compound  symmetry  system  functional  remark  result  lab value
SiO2  Ima2, no. 46  +0.5% biaxial strain in the (001) plane  PET-OMat-S (machine-learned potential)  -  volume per atom 18.6 Å3/atom  unstrained SiO2 (P3221): volume = 12.56 Å³/atom (diffraction)
CuMn2O3  I4/mmm, no. 139  -  PBE  -  volume per atom 10.4 Å3/atom  -
In2Ga2P3As  Pmm2, no. 25  -1% uniaxial strain along [100]  PBEsol  -  cell length a 3.980 Å; unit-cell parameter b 8.070 Å; c-axis length 5.769 Å; density 4.813 g/cc; mean NN distance 2.424 Å; smallest first-neighbour distance of gallium 2.373 Å  -
Mg2TiSiO6  R3, no. 146  -1.2% uniaxial strain along [11-20]  PBEsol  -  cell length a 4.958 Å; c-axis length 13.13 Å; density 3.963 g/cc; mean NN distance 1.850 Å; smallest first-neighbour distance of silicon 1.745 Å; maximum first-shell Si–neighbour separation r_max 1.894 Å  -
2H delafossite CuInO2  -  -  PBE  without LO-TO splitting  highest optical phonon frequency at Γ 678 cm^-1  CuInO2 (3-layer polytype, R-3m): highest zone-centre phonon = 678 cm⁻¹ (powder, Raman)
Mo5TiN6  P-3m1, no. 164  -  SevenNet-l3i5 (machine-learned potential)  without LO-TO splitting  highest optical phonon frequency at Γ 579 cm^-1  -
ScAlN2  R-3m, no. 166  -  LDA  doubtful: it includes the strain energy of another functional's geometry  ΔHf -2.16 eV per atom  -
LiBiSeTe  Pmn21, no. 31  +2% uniaxial strain along [001]  PBEsol  -  cell length a 4.423 Å; unit-cell parameter b 11.53 Å; c-axis length 4.257 Å; density 6.462 g/cc; mean NN distance 2.699 Å; smallest first-neighbour distance of bismuth 2.786 Å  -
C14 Laves phase TiFe2  P63/mmc  -  PBE  doubtful  magnetic moment per atom 0.81 μ_B/atom  -
HfZr3  P63/mmc  +1.6% biaxial strain in the (0001) plane  PBEsol  -  (0001) out-of-plane strain -1.224 %  -
Si3P4  P63/m, no. 176  -  PBE  -  density 2.268 g/cc; mean NN distance 2.255 Å; cell length a 9.780 Å; c-axis length 3.679 Å; smallest separation between any silicon atom and another atom 2.251 Å  -
Ge4N4OS  Cm, no. 8  -  HSE06@PBE  -  calculated bandgap 4.12 eV  -
zinc blende InP  F-43m, no. 216  +1.5% biaxial strain in the (001) plane  Vashishta (force field)  -  volume per atom 25.6 Å3/atom  unstrained InP (F-43m): volume = 25.27 Å³/atom (diffraction)
HfTi4N5  I4/m, no. 87  -0.8% uniaxial strain along [100]  PBEsol  -  electronic density of states near the Fermi level (within about 0.2 eV) 0.415 states/eV per atom  -
CsH2SbO4  P21, no. 4  -2.25% biaxial strain in the (001) plane  revPBE  doubtful  hole effective mass (harmonic mean over directions) 7.944 m0  -
NbSTe  P-3m1, no. 164  -  PBE+D3(BJ)  -  density 6.484 g/cc; mean NN distance 2.633 Å; cell length a 3.410 Å; c-axis length 25.70 Å; average distance from the Nb site to its 6 nearest neighbors 2.635 Å  -